{"compound": "Ba2 Br2 Hg1 O2", "space_group": "C2/m, No. 12", "system": "(010)-oriented surface, 10.6 Å thin film", "method": "HSE06", "calculated smallest direct gap [eV]": 4.386}
{"compound": "Al3 La1 O6", "space_group": "C2/c, No. 15", "system": "(001)-oriented surface, 5.4 Å thin film", "method": "MS1", "calculated smallest direct gap [eV]": 4.191}
{"compound": "Cu2 S3 Zr1", "space_group": "C2/m, No. 12", "method": "HSE06", "calculated smallest direct gap [eV]": 1.606}
{"compound": "Zn4S3Te", "space_group": "R3m", "system": "(11-20) surface, 5.9 Å film", "method": "r²SCAN", "calculated smallest direct gap [eV]": 2.500}
{"compound": "ordered Mg0.5Cd0.5S", "space_group": "P-4m2, No. 115", "system": "(100)-oriented surface, 14.2 Å thin film", "method": "HSE06", "calculated smallest direct gap [eV]": 3.104}
{"compound": "Al2 As3 Ga3 N2", "space_group": "R3m, No. 160", "system": "(11-20)-oriented surface, 5.5 Å thin film", "method": "HSE03", "calculated smallest direct gap [eV]": 1.042}
{"compound": "Cd2OTe", "space_group": "I-42d", "system": "(110) surface, 8.2 Å film", "method": "LDA", "calculated smallest direct gap [eV]": 0.552}
{"compound": "InAl2Sb3", "space_group": "C2", "system": "(100) surface, 20.0 Å film", "method": "MS-PBEl", "calculated smallest direct gap [eV]": 0.904}
{"compound": "La1 S1 Se1 Tl1", "space_group": "R3m, No. 160", "system": "(11-20)-oriented surface, 10.7 Å thin film", "method": "PBEsol", "calculated smallest direct gap [eV]": 1.575}
{"compound": "H2 K1 N1", "space_group": "P21212, No. 18", "system": "(100)-oriented surface, 9.2 Å thin film", "method": "HSE06", "calculated smallest direct gap [eV]": 3.077}
{"compound": "As1 Ca1 Cl1 Zn1", "space_group": "R-3m, No. 166", "system": "isolated sheet, layer count 2", "method": "HSE06+D3", "calculated smallest direct gap [eV]": 1.803, "hole mass (harmonic mean over directions) [m_e]": 0.226}
{"compound": "Ba1 O1", "space_group": "P63/mmc, No. 194", "system": "(10-10)-oriented surface, 11.7 Å thin film", "method": "HSEsol", "calculated smallest direct gap [eV]": 2.811, "experimental value": "bulk Ba1 O1 (NaCl type, Fm-3m): smallest direct gap 3.98 eV (single crystal, 2 K, direct gap at X point)"}
{"compound": "Cd1 Ge2 O6 Sn1", "space_group": "C2/c, No. 15", "system": "(001)-oriented surface, 7.9 Å thin film", "method": "r²SCAN", "calculated smallest direct gap [eV]": 1.733}
{"compound": "C1 Co1 La1", "space_group": "P21/c, No. 14", "method": "HSE12s+SOC", "remark": "doubtful", "calculated smallest direct gap [eV]": 0.479}
{"compound": "vacancy-ordered double perovskite Cs2TeCl6", "space_group": "Fm-3m, No. 225", "system": "(111)-oriented surface, 6.0 Å thin film", "method": "PBEsol", "calculated smallest direct gap [eV]": 2.966}
{"compound": "Al1 As4 B3", "space_group": "R3m, No. 160", "system": "(11-20)-oriented surface, 8.7 Å thin film", "method": "PBEsol", "calculated smallest direct gap [eV]": 0.690}
{"compound": "Cu2 Hf1 S2 Se1", "space_group": "C2/m, No. 12", "system": "(001)-oriented surface, 19.9 Å thin film", "method": "HSE06", "calculated smallest direct gap [eV]": 1.561}
{"compound": "ordered Rb0.5Na2.5As", "space_group": "Immm, No. 71", "system": "(010)-oriented surface, 13.4 Å thin film", "method": "HSE06", "calculated smallest direct gap [eV]": 0.587}
{"compound": "SrAg2Te2", "space_group": "C2/c", "system": "(001) surface, 13.5 Å film", "method": "r²SCAN", "calculated smallest direct gap [eV]": 1.323}
{"compound": "Cd2 Mg1 S1 Se2", "space_group": "P3m1, No. 156", "system": "(11-20)-oriented surface, 3.9 Å thin film", "method": "HISS+SOC", "calculated smallest direct gap [eV]": 3.286}
{"compound": "Br2 I1 Na1", "space_group": "P63/mmc, No. 194", "system": "(11-20)-oriented surface, 4.6 Å thin film", "method": "PBEsol", "calculated smallest direct gap [eV]": 1.993}
{"compound": "Hg3 S2 Se1", "space_group": "P3m1, No. 156", "system": "(11-20)-oriented surface, 4.2 Å thin film", "method": "HSE06", "calculated smallest direct gap [eV]": 1.977}
{"compound": "Al2 Ga1 P1 Sb2", "space_group": "Cm, No. 8", "system": "(010)-oriented surface, 6.3 Å thin film", "method": "HSEsol", "calculated smallest direct gap [eV]": 0.925}
{"compound": "Ba1 Bi1 Cd1 P1 Sr1", "space_group": "Cmc21, No. 36", "method": "r²SCAN", "calculated smallest direct gap [eV]": 0.372}
{"compound": "Al1 P1 S1 Zn1", "system": "slab model of the (11-20) surface, slab thickness of about 13 Å, surface indexed in the ordered cell", "method": "sX-LDA", "calculated smallest direct gap [eV]": 2.380}
{"compound": "Ga2Se5", "space_group": "C2/m", "system": "sheet, 2 layers", "method": "HSE12s", "calculated smallest direct gap [eV]": 2.466}
{"compound": "Al1 In2 N1 P2", "space_group": "Imm2, No. 44", "method": "HLE16", "calculated smallest direct gap [eV]": 0.499}
{"compound": "KCN", "space_group": "Pmmn", "system": "(001) surface, 5.3 Å film", "method": "HSE06", "calculated smallest direct gap [eV]": 6.736}
{"compound": "K2 S3", "space_group": "Cmc21, No. 36", "system": "(100)-oriented surface, 10.8 Å thin film", "method": "HSE06", "calculated smallest direct gap [eV]": 2.564}
{"compound": "Au1 Bi1 Mg1 Te3", "space_group": "P21/m, No. 11", "system": "(010)-oriented surface, 8.8 Å thin film", "method": "HSE12s", "calculated smallest direct gap [eV]": 1.593}
{"compound": "Bi1 In1 S3", "space_group": "Pnma, No. 62", "system": "(001)-oriented surface, 6.5 Å thin film", "method": "SG4", "calculated smallest direct gap [eV]": 2.102, "experimental value": "Bi1 In1 S3 (Pnma): band gap 1.3 eV (film, 500 nm, optical absorption)"}
{"compound": "1T-HfSe2", "method": "rev-vdW-DF2", "calculated smallest direct gap [eV]": 1.389, "experimental value": "smallest direct gap 2.02 eV (1T, reflectivity)"}